Computed values

crystal; space group; case; measured; theory; remark; result
Y2ZrIr3; P4/mmm; -2% biaxial strain in the (001) plane; -; PBEsol; doubtful; "D(E) averaged from about 0.2 eV below to about 0.2 eV above E_F 0.398 states/eV per atom; energy difference ΔE with respect to the unstrained lattice 12.88 meV atom⁻¹"
TiMnPdCd; Pmmm; -0.75% biaxial strain in the (010) plane; -; PBEsol; doubtful; volume 15 A^3/atom
MgTa2O6; P42/mnm; -3% uniaxial strain along [110]; MgTa2O6 (P42/mnm): optical gap 4.28 eV (at an unstated temperature, from the absorption edge in transmission, on a single crystal); HSE06; -; calculated energy gap 4.5 eV
tetragonal AgAu2Zn; P4/mmm; -; -; SevenNet-l3i5 (machine-learned potential); -; "modulus of rigidity (Hill average) 10.27 GPa; Young's modulus E in the Hill approximation 29.98 GPa; C11 128.4 GPa; C12 119.8 GPa; C13 114.5 GPa; C33 144.4 GPa"